RbRhTe$_2$ in R$\bar{3}$m, constrained to the KRhTe$_2$ lattice | PBEsol | lowest zone-center optical phonon frequency (negative if imaginary): 73.24 cm⁻¹
Na$_2$LiRhH$_6$ in P$\bar{3}$m1, under biaxial strain of +0.8% in the (0001) plane | HSE06 | calculated energy band gap: 4.03 eV
Ti$_4$TaWAl$_6$ in C2/m | PBEsol | DOS within ~0.4 eV of E$_F$: 0.680 states/eV per atom | modulus of rigidity (Hill average): 64.11 GPa | VRH-averaged elastic modulus E: 166.7 GPa | frequency of the highest optical mode at Γ in the computed cell: 342.3 cm⁻¹ | ΔH$_{mix}$ relative to Ti$_2$TaAl$_3$ (Cmmm) and Ti$_2$WAl$_3$ (Cmmm): 8.002 meV/atom | polycrystalline Poisson's ratio ν (Hill average): 0.300
La4P3Sb in Cmmm, on the lattice of Y4P3Sb | PBEsol (remark: without LO-TO splitting) | highest phonon wavenumber at q = 0 (without LO–TO splitting): 308 cm⁻¹
Ca$_6$HfO$_8$ in Fm$\bar{3}$m | r2SCAN | lowest zone-center optical phonon frequency (negative if imaginary): 121.5 cm⁻¹ | mean clamped-ion dielectric constant: 3.390 | n$_∞$ (orientational average): 1.841 | refractive index difference n$_e$ − n$_o$: 0.000
InGaNAs in R3m, under biaxial strain of -3% in the (0001) plane | MACE-MPA-0 (machine-learned potential) | volume per atom: 18.8 Å^3/atom
RbLi2YCl6 in R-3 | PET-OMAD-S (machine-learned potential) | elastic constant C$_{44}$: 5.46 GPa | polycrystalline Poisson's ratio ν (Hill average): 0.282 | speed of sound (longitudinal, polycrystalline): 3.344 km s⁻¹ | shear sound speed (polycrystalline): 1.842 km s⁻¹ | Debye temperature from elastic constants: 200.4 K
W$_4$CuAl$_3$ in P3m1 | EAM (force field) | bulk elastic modulus: 103 GPa
Lu$_2$CuAu in Fm$\bar{3}$m | r2SCAN (remark: without LO-TO splitting) | highest phonon wavenumber at q = 0 (without LO–TO splitting): 123 cm⁻¹
AgCa$_2$GaSe$_4$ in I$\bar{4}$2m | r2SCAN | harmonic average of the effective mass of holes over crystal directions: 2.135 m0
perovskite GdScO$_3$, uniaxial strain ∥ [100]: +1% | SevenNet-l3i5 (machine-learned potential) | volume per atom: 12.8 Å^3/atom [experiment: unstrained GdScO3 (Pnma): volume = 12.47 Å³/atom (diffraction)]
Na$_3$LiZr$_2$Se$_6$ in C2/m | HSE06 | calculated energy band gap: 2.11 eV
Be$_3$Zn$_2$S$_3$Se$_2$ in R3m | mBEEF | volume per atom: 17.7 Å^3/atom
KGaO2 in P-3m1 | MGGAC | electron effective mass m*: 0.35 m0
SrIn$_2$O$_4$ in Pnma | r2SCAN | maximum first-shell In–neighbour separation r$_{max}$: 2.247 Å
TaNO in I41md, +1.5% biaxial strain in the (001) plane | B3LYP | calculated energy band gap: 2.44 eV [experiment: unstrained TaNO (P21/c): band gap = 2.5 eV]
FeNi$_4$ in I4/m | HSE06 | DOS within ~0.2 eV of E$_F$: 0.335 states/eV per atom | electron spin polarization in an energy window around E$_F$: -37.36 % | largest local magnetic moment (spin contribution): 3.478 μB
Zn3SSe2 in P3m1 | r2SCAN+D3(BJ)-ATM | calculated energy band gap: 2.02 eV
LaY$_3$In$_4$O$_{12}$ in Pm | LDA (remark: doubtful: it includes the strain energy of another functional's geometry) | ΔE$_f$: -2.80 eV/atom
PdPt$_3$S$_8$ in P$\bar{3}$m1 | SCAN+rVV10 | calculated energy band gap: 0.66 eV
Sc$_6$CuAuIn$_4$ in I4/mmm, under biaxial strain of -1.5% in the (001) plane | HSE06 | volume per atom: 20.9 Å^3/atom
Sc$_6$Co$_3$IrSn$_2$ in I4mm | r2SCAN (remark: doubtful: it relaxed to a cell whose proportions differ from the given one's by over 8%) | bulk elastic modulus: 99 GPa
Mn$_2$CoSn in F$\bar{4}$3m, uniaxial strain ∥ [111]: +1.2% | revTPSS | calculated energy band gap: 0.00 eV
LaRuBN in P4/nmm | r2SCAN+SOC | DOS within ~0.2 eV of E$_F$: 0.419 states/eV per atom
BaCa3O4 in P4/mmm | LDA | lowest zone-center optical phonon frequency (negative if imaginary): -257.6 cm⁻¹
BaGeS2 in Pm | HSE06 | calculated energy band gap: 1.62 eV
TaCr2N in Cmmm | SevenNet-l3i5 (machine-learned potential) (remark: doubtful: it relaxed to a cell whose proportions differ from the given one's by over 8%) | volume per atom: 11.7 Å^3/atom
AgCNS in C2/c, at 16 GPa | LDA | volume per atom: 12.4 Å^3/atom [experiment: AgCNS (C2/c) at ambient pressure: volume = 17.71 Å³/atom (diffraction)]
Sc$_2$S$_2$Te in Immm | LDA | calculated energy band gap: 0.73 eV
SrMgTe$_2$ in R$\bar{3}$m, constrained to the CaMgTe$_2$ lattice | r2SCAN0 | calculated energy band gap: 3.12 eV
KInC2O6 in R-3, +1.6% biaxial strain in the (0001) plane | HISS | calculated energy band gap: 6.56 eV
TiW4 in I4/m | EAM (force field) (remark: without LO-TO splitting) | highest phonon wavenumber at q = 0 (without LO–TO splitting): 290 cm⁻¹